Computed values

formula & symmetry & system & method & remark & result & measured \\
\hline
ScCrH$_{2}$ & Pmmm & [001] axis strained by +2%, remaining dimensions unchanged & DFT (PBEsol) & - & electronic density of states near the Fermi level (within about 0.2 eV) 0.447 states/eV per atom; Fermi velocity averaged over the Fermi surface 3.096 10⁵ m/s; spin polarisation near the Fermi level -11.25 %; largest local magnetic moment (spin contribution) 1.758 Bohr magnetons; energy difference ΔE with respect to the unstrained lattice 2.036 meV atom⁻¹; stress along the uniaxial loading direction (positive for tension) 3.011 GPa & - \\
Ta5W2C7 & R-3m & +2% uniaxial strain along [1-100] & DFT (PBE) & - & V/N 11.1 Å³/atom & - \\
alpha-quartz SiO2 & P3121 & - & MS2 & - & V/N 12.8 Å³/atom & volume = 12.56 Å³/atom (diffraction) \\
SiSSe & P3m1 & shear strain of +1.5% between the [1$\bar{1}$00] and [0001] directions & GW (G0W0 from PBE) & - & theoretical electronic band gap 1.42 eV & - \\
Cu2Sc3GaO8 & R-3m & +1.5% biaxial strain in the (11-20) plane & DFT (PBE) & - & magnetic moment 0.14 Bohr magnetons per atom & - \\
Ti$_{2}$ZrMoC$_{4}$ & C2/m & (001) in-plane biaxial strain of +0.75% & r2SCAN meta-GGA & - & d$_{max}$ from C to its first coordination shell 2.283 Å; strain along the (001) plane normal -0.387 % & - \\
ZrWC & P3m1 & - & r2SCAN meta-GGA & - & electronic density of states near the Fermi level (within about 0.2 eV) 0.368 states/eV per atom; Fermi velocity averaged over the Fermi surface 2.165 10⁵ m/s & - \\
WMoSe$_{3}$Te & P3m1 & -0.75% uniaxial strain parallel to [1$\bar{1}$00] & PBE+D3(BJ) & - & cell parameter a 3.316 Å; unit cell dimension c 12.99 Å; density ρ 8.607 g cm⁻³; average nearest-neighbour interatomic distance 2.562 Å; shortest W–neighbor distance in the first coordination shell 2.532 Å; d$_{max}$ from W to its first coordination shell 2.712 Å & - \\
WIrO$_{4}$ & P$\bar{6}$m2 & - & DFT (PBE) & - & electronic density of states near the Fermi level (within about 0.2 eV) 0.955 states/eV per atom & - \\
Zr2N2O & I4/mmm & - & r2SCAN meta-GGA & doubtful & m$_{e}$* 0.37 m_e & - \\
In$_{3}$AlGaN$_{2}$Sb$_{3}$ & Cm & - & DFT (PBE) & - & heat of formation 0.03 eV per atom & - \\
SiC (carborundum) & Cm & - & non-SCC DFTB (tight binding) & doubtful: it relaxed to a cell whose proportions differ from the given one's by over 8% & V/N 11.8 Å³/atom & SiC (R3m): volume = 10.33 Å³/atom (diffraction) \\